| formula | space group | case | observed | method | remark | result |
|---|---|---|---|---|---|---|
| tetragonal AgCuAl4 | #124 | keeping the IrCuAl4 lattice | - | rev-vdW-DF2 | - | density of states within about 0.4 eV of the Fermi level 0.351 states/eV per atom |
| PtPdCoNi | Imma | - | - | DFT (LDA) | - | density of states within about 0.4 eV of the Fermi level 1.515 states/eV per atom; spin polarisation near the Fermi level -57.25 %; largest spin moment on one atom 1.889 μB |
| HfV2Al2In2 | Imm2 | - | - | r2SCAN-L | - | density of states within about 0.4 eV of the Fermi level 0.596 states/eV per atom; energy of mixing from HfV2In4 and HfV2Al4 in the I4/mmm structure 46.59 meV/atom |
| monoclinic In2Ga2N3As | #6 | - | - | DFT-PBEsol | - | density of states within about 0.4 eV of the Fermi level 0.126 states/eV per atom; shear modulus (Hill average) 45.83 GPa; Young's modulus (Hill average) 121.5 GPa; highest zone-centre vibration of the computed cell 557.2 cm⁻¹; Poisson's ratio (Hill average) 0.325; Vickers hardness (empirical estimate) 6.920 GPa |
| tetragonal La2Cr4Si3GeC2 | #107 | - | - | DFT-PBEsol | - | density of states within about 0.4 eV of the Fermi level 0.728 states/eV per atom; spin polarisation near the Fermi level 4.56 %; shear modulus (Hill average) 121.5 GPa; Young's modulus (Hill average) 290.8 GPa; largest spin moment on one atom 0.256 μB; Poisson's ratio (Hill average) 0.196 |
| orthorhombic ZrNb2 | #69 | - | - | vdW-DF3-opt2 | - | density of states within about 0.4 eV of the Fermi level 1.400 states/eV per atom |
| hexagonal TiS | #187 | - | - | DFT-r2SCAN | - | density of states within about 0.4 eV of the Fermi level 0.271 states/eV per atom |
| HfAgZn2 | Immm | - | - | DFT (LDA) | - | density of states within about 0.4 eV of the Fermi level 0.408 states/eV per atom |
| tetragonal Sc4BiSb3S4 | #107 | - | - | HISS | - | density of states within about 0.4 eV of the Fermi level 0.325 states/eV per atom |
| orthorhombic Ni5AuAg2 | #42 | - | - | AM05 | - | density of states within about 0.4 eV of the Fermi level 1.544 states/eV per atom; spin polarisation near the Fermi level -45.42 %; largest spin moment on one atom 0.432 μB |
| triclinic NbAlW10 | #2 | - | - | DFT-HSE06 | - | density of states within about 0.4 eV of the Fermi level 0.416 states/eV per atom |
| BaMg2Ge2 | Fmmm | - | - | DFT-r2SCAN | - | density of states within about 0.4 eV of the Fermi level 0.263 states/eV per atom |
| Al2InP3 | P6322 | - | - | DFT (LDA) | - | density of states within about 0.4 eV of the Fermi level 0.310 states/eV per atom; energy of mixing from AlP and InP in the P63/mmc structure 77.15 meV/atom |
| monoclinic YZrSb2 | #12 | - | - | HSE12 | - | density of states within about 0.4 eV of the Fermi level 0.393 states/eV per atom |
| orthorhombic Ta2NbCo6Cu3 | #71 | - | - | DFT-PBEsol | - | density of states within about 0.4 eV of the Fermi level 0.556 states/eV per atom; shear modulus (Hill average) 61.61 GPa; Young's modulus (Hill average) 170.2 GPa; highest zone-centre vibration of the computed cell 268.8 cm⁻¹; energy of mixing from NbCo2Cu and TaCo2Cu in the Fm-3m structure 0.081 meV/atom; Poisson's ratio (Hill average) 0.382 |
| cubic MnGa4 | #229 | - | ordered moment 0.8 μB (for Mn, at 1.5 K, by neutron powder diffraction, on a polycrystal) | DFT-r2SCAN | - | density of states within about 0.4 eV of the Fermi level 0.244 states/eV per atom; largest spin moment on one atom 1.976 μB |
| hexagonal Ti3AsN2 | #194 | - | - | DFT (LDA) | - | density of states within about 0.4 eV of the Fermi level 0.522 states/eV per atom |
| TaTi3S4Se4 | P3m1 | on the lattice of TaMo3S4Se4 | - | r2SCAN+D3(BJ) | - | density of states within about 0.4 eV of the Fermi level 0.435 states/eV per atom |
| orthorhombic V2CrMoPt8 | #69 | - | - | DFT-PBEsol | not the ground state | density of states within about 0.4 eV of the Fermi level 0.726 states/eV per atom; spin polarisation near the Fermi level 10.47 %; shear modulus (Hill average) 138.7 GPa; Young's modulus (Hill average) 356.9 GPa; highest zone-centre vibration of the computed cell 239.0 cm⁻¹; largest spin moment on one atom 1.526 μB |
| LaLu3Ag4O4 | I4mm | - | - | DFT-r2SCAN | - | density of states within about 0.4 eV of the Fermi level 0.236 states/eV per atom; highest zone-centre vibration of the computed cell 617.9 cm⁻¹ |
| trigonal Hf3ZrSe5Te3 | #156 | - | - | rVV10 | - | density of states within about 0.4 eV of the Fermi level 0.254 states/eV per atom; shear modulus (Hill average) 20.59 GPa; Young's modulus (Hill average) 50.95 GPa; elastic constant C11 88.70 GPa; elastic constant C12 18.55 GPa; elastic constant C13 12.71 GPa |
| TaCoNi2 | Fmmm | - | - | BEEF-vdW | - | density of states within about 0.4 eV of the Fermi level 1.152 states/eV per atom |
| orthorhombic W3Pt6CoCu2 | #65 | - | - | DFT-r2SCAN | - | density of states within about 0.4 eV of the Fermi level 0.508 states/eV per atom; spin polarisation near the Fermi level -11.47 %; highest zone-centre vibration of the computed cell 231.3 cm⁻¹; largest spin moment on one atom 2.135 μB; energy of mixing from WPt2Cu and WPt2Co in the P4/mmm structure -2.802 meV/atom |
| orthorhombic Mg2Sc2Ni | #69 | - | - | HSE12s | - | density of states within about 0.4 eV of the Fermi level 0.449 states/eV per atom |